rhombohedral Li4PCl in R-3m, rhombohedral | DFT-PBEsol (remark: without LO-TO splitting) | maximum zone-center phonon frequency (no LO-TO splitting): 479 cm^-1
rhombohedral Mg2CdHg3O6 in R3, rhombohedral | MACE-MPA-0 (machine-learned potential) (remark: without LO-TO splitting) | maximum zone-center phonon frequency (no LO-TO splitting): 510 cm^-1
rhombohedral Cd2Hg2S3Se in R3m, rhombohedral | MACE-MPA-0 (machine-learned potential) (remark: without LO-TO splitting) | maximum zone-center phonon frequency (no LO-TO splitting): 264 cm^-1
tetragonal AlNO4 in I-4, tetragonal | DFT-PBEsol (remark: without LO-TO splitting) | maximum zone-center phonon frequency (no LO-TO splitting): 941 cm^-1
epsilon-FeSi in P213, cubic | DFT-PBEsol (remark: without LO-TO splitting) | maximum zone-center phonon frequency (no LO-TO splitting): 482 cm^-1; vs expt.: highest zone-centre phonon 466 cm⁻¹ (cubic, single crystal, 20 K, infrared reflectivity with Kramers-Kronig analysis)
tetragonal WGe2 in I4/mmm, tetragonal | PET-MAD-S 1.6 (machine-learned potential) (remark: without LO-TO splitting) | maximum zone-center phonon frequency (no LO-TO splitting): 265 cm^-1
tetragonal ZnO in P42/mnm, tetragonal, +1% biaxial strain in the (001) plane | DFT-PBE (remark: without LO-TO splitting) | maximum zone-center phonon frequency (no LO-TO splitting): 548 cm^-1; vs expt.: ZnO (P63mc): highest zone-centre phonon 552 cm⁻¹ (the silent B1 mode, at 10 K, by inelastic neutron scattering, on a single crystal)
columbite TiO2, +1.6% uniaxial strain along [001], other dimensions held | MACE-MPA-0 (machine-learned potential) (remark: without LO-TO splitting) | maximum zone-center phonon frequency (no LO-TO splitting): 782 cm^-1; vs expt.: unstrained TiO2 (rutile, P42/mnm): highest zone-centre phonon 826 cm⁻¹ (Raman-active B2g mode)
tetragonal SnSiO4 in I-4, tetragonal, on the lattice of GeSiO4 | DFT-PBEsol (remark: without LO-TO splitting) | maximum zone-center phonon frequency (no LO-TO splitting): 940 cm^-1
rhombohedral Li5NCl2 in R-3m, rhombohedral, -0.75% uniaxial strain along [1-100] | DFT-PBEsol (remark: without LO-TO splitting) | maximum zone-center phonon frequency (no LO-TO splitting): 653 cm^-1
hcp Rh, +0.8% uniaxial strain along [11-20] | MEAM (force field) (remark: without LO-TO splitting) | maximum zone-center phonon frequency (no LO-TO splitting): 319 cm^-1
orthorhombic VPt2Si3 in Pmc21, orthorhombic | PET-OMAD-S (machine-learned potential) (remark: without LO-TO splitting) | maximum zone-center phonon frequency (no LO-TO splitting): 420 cm^-1
GeBi2Te4, 2D form | DFT-PBE (remark: without LO-TO splitting) | maximum zone-center phonon frequency (no LO-TO splitting): 176 cm^-1
cubic ZrN, +3% biaxial strain in the (001) plane, other dimensions held | PET-MAD-S 1.6 (machine-learned potential) (remark: without LO-TO splitting) | maximum zone-center phonon frequency (no LO-TO splitting): 470 cm^-1
trigonal Co2ZrSi6 in P-3m1, trigonal | PET-OMat-S (machine-learned potential) (remark: without LO-TO splitting) | maximum zone-center phonon frequency (no LO-TO splitting): 400 cm^-1
orthorhombic Al3PAs2 in Cmc21, orthorhombic | GFN1-xTB (tight binding) (remark: without LO-TO splitting) | maximum zone-center phonon frequency (no LO-TO splitting): 405 cm^-1
rhombohedral Mn2CO in R-3m, rhombohedral | PET-OMat-S (machine-learned potential) (remark: without LO-TO splitting) | maximum zone-center phonon frequency (no LO-TO splitting): 409 cm^-1
YSc2In2N5 in R3m | PET-OMat-S (machine-learned potential) (remark: without LO-TO splitting) | maximum zone-center phonon frequency (no LO-TO splitting): 595 cm^-1
InSe in R3m, -0.75% biaxial strain in the (0001) plane | PBE+D3(BJ) (remark: without LO-TO splitting) | maximum zone-center phonon frequency (no LO-TO splitting): 227 cm^-1; vs expt.: unstrained InSe (gamma (layered), R3m): highest zone-centre phonon 227 cm⁻¹ (Raman)
hexagonal ThCu2 in P6/mmm, hexagonal | DFT (LDA) (remark: without LO-TO splitting) | maximum zone-center phonon frequency (no LO-TO splitting): 203 cm^-1
tetragonal WSi2 in I4/mmm, -1% uniaxial strain along [100] | rev-vdW-DF2 (remark: without LO-TO splitting) | maximum zone-center phonon frequency (no LO-TO splitting): 441 cm^-1; vs expt.: WSi2 (I4/mmm): highest zone-centre phonon 450 cm⁻¹ (film, Raman scattering)
monoclinic Pt5Ge2Si3 in C2/m, monoclinic | MACE-MPA-0 (machine-learned potential) (remark: without LO-TO splitting) | maximum zone-center phonon frequency (no LO-TO splitting): 358 cm^-1
CrOF, 2D form | DFT (r2SCAN) (remark: without LO-TO splitting) | maximum zone-center phonon frequency (no LO-TO splitting): 651 cm^-1
tetragonal Cd2SSe in P-4m2, tetragonal | vdW-DF-cx (remark: without LO-TO splitting) | maximum zone-center phonon frequency (no LO-TO splitting): 255 cm^-1